DFT results

[the RPA on formation and cohesion (on r²SCAN's orbitals)] NaSr4B3N6 (#229): cohesive energy in the random-phase approximation = 4.95 eV per atom, random-phase-approximation (RPA) formation energy = -1.20 eV per atom
[r2SCAN] LaZnTl (#194): formation enthalpy = -0.44 eV per atom
[HSE06] Al4V2O9 (P-3c1): HSE06 bulk modulus = 249 GPa, shear modulus (HSE06) = 105 GPa, HSE06 Young's modulus = 277 GPa
[r2SCAN] V4GaSnC2 (P-6m2): shear modulus of elasticity = 106 GPa, modulus of elasticity = 261 GPa
[r2SCAN] Ga2GeO5 (#63): calculated VBM–CBM gap = 3.45 eV
[r2SCAN] CaBeSi2Sb4 (#82): shear modulus of elasticity = 7 GPa, modulus of elasticity = 21 GPa
[AFQMC on the volume (with the RPA's size correction and r²SCAN's curve)] AlSiO3 (P-31m): AFQMC equilibrium volume = 10.79 Å3/atom, AFQMC bulk modulus = 157.8 GPa
[r²SCANh] KNa3WO5 (#12): volume = 14.5 Å3/atom [lab value: volume = 15.13 Å³/atom (diffraction)]